Compound	Space group	Case	measured	Functional	Result
4H-zinc(II) sulfide	-	initially P63mc, polymorph 2	-	Stillinger-Weber (force field)	energy per atom referenced to form 1 in space group P63mc -0.02 meV atom⁻¹
ordered Mg0.5Zn0.5O	#166	ε_biax = +2.4% in the (0001) plane	-	PBEsol	static dielectric constant 19
Ba3AlAs3	#64	ε_biax = +3% in the (001) plane	Ba3AlAs3 (Cmce): a = 19.854 Å (single crystal, 200 K, single-crystal X-ray diffraction, on the paper's own axes); unstrained Ba3AlAs3 (orthorhombic, Cmce): density 4.87 g/cm³ (200 K, from X-ray cell)	PBEsol	cell length a 20.31 Å; lattice parameter b 7.020 Å; c-axis lattice parameter 13.01 Å; density 4.754 g cm⁻³; average nearest-neighbour interatomic distance 2.860 Å; d_min(Al–first shell) 2.522 Å
Mn6PbO8	#225	-	-	PBE+U	E_form -1.7 eV/atom